DFT results

| Compound | Symmetry | System | Method | Remark | Atomic volume [Å^3/atom] | measured |
|---|---|---|---|---|---|---|
| VSe2 | P-3m1 | FM | LDA | - | 18.2 | - |
| PdNi3Au3In5 | P3m1 | - | SG4 | - | 18.6 | - |
| W2Rh2CoAl5 | P-1 | C2/m-ordered | PET-OMat-S (machine-learned potential) | - | 14.1 | - |
| Ba2Pt | R-3m | - | PBEsol | - | 42.4 | - |
| Ti5Ru3 | P4/mmm | - | PBEsol | - | 14.6 | - |
| antifluorite Rb2O | Fm-3m | - | r2SCAN+D4 | - | 25.5 | volume = 25.52 Å³/atom (diffraction) |
| Bi3SbS3 | P21/m | +2% biaxial strain in the (100) plane | r²SCAN | - | 32.3 | - |
| C6I6 | P21/c | -1.5% biaxial strain in the (001) plane | r2SCAN+D3(BJ)-ATM | - | 25.1 | unstrained C6I6 (P21/c): volume = 25.07 Å³/atom (100 K, diffraction) |
| La4Co4AlGa | C2 | - | HSE06 | doubtful: it relaxed to a cell whose proportions differ from the given one's by over 8% | 20.2 | - |
| SnBiS | C2/m | pressure: 3 GPa | vdW-DF-cx | - | 27.6 | - |
| La2RhPt3Pb4 | P-4m2 | - | PBEsol | - | 23.6 | - |
| AgCu7 | R-3m | - | EAM (force field) | - | 12.7 | - |
| Zr3TiSe2Te6 | P2/m | - | r2SCAN+rVV10 | - | 29.1 | - |
| Cs2LaYO4 | P2/m | - | SevenNet-0+D3(BJ) (machine-learned potential) | - | 19.7 | - |
| Cd2HgC3N6 | C2/m | - | PET-OMAD-S (machine-learned potential) | - | 13.3 | - |
| AgSe2O5 | C2/c | -4.5% biaxial strain in the (001) plane | SevenNet-l3i5+D3(BJ) (machine-learned potential) | - | 15.0 | - |
| Ag2ScGaS4 | I-42m | - | MACE-MPA-0 (machine-learned potential) | - | 23.4 | - |
| MgCN2 | R-3m | -3% uniaxial strain along [0001] | vdW-DF-cx | - | 11.0 | - |
| VCoNiSi3 | R3m | uniaxially strained by +1.5% along [1-100] | PBEsol | - | 13.0 | - |
| ScInPbI6 | P312 | - | r²SCAN | - | 44.3 | - |
| Be3Zn3S4Te2 | P3m1 | +1.5% (0001) biaxial strain | HSE06 | - | 20.2 | - |
| C2I4O2Pt2 | C2/c | - | r2SCAN+rVV10 | - | 28.2 | - |
| In2Al2B3N7 | Imm2 | - | PET-OMat-S (machine-learned potential) | - | 9.6 | - |
| TiRuSi | Pnma | uniaxially strained by -1% along [010] | HSE06 | - | 14.2 | unstrained TiRuSi (Ima2): volume = 14.16 Å³/atom (diffraction) |
| TiSnPtS6 | R3 | - | r2SCAN+D3(BJ) | - | 20.7 | - |
| Ni3O4 | Cmmm | +3% (001) biaxial strain | r²SCAN | - | 9.7 | - |
| W2Mo2CrN5 | P3m1 | -1.5% uniaxial strain along [0001] | PBEsol | - | 9.5 | - |
| Cd2Hg2Se3Te | P3m1 | - | PET-MAD-S 1.6 (machine-learned potential) | - | 30.8 | - |
| PdInSb4 | P4/mmm | - | TM | - | 26.6 | - |
| Ni3Sb4 | C2/m | pressure: 7.5 GPa | PBEsol | - | 17.2 | - |
| La3YSc2O9 | P3m1 | - | MACE-MPA-0 (machine-learned potential) | - | 14.4 | - |
| C2H8ClNOGe | P-1 | - | HSE06+D3(BJ) | - | 11.2 | - |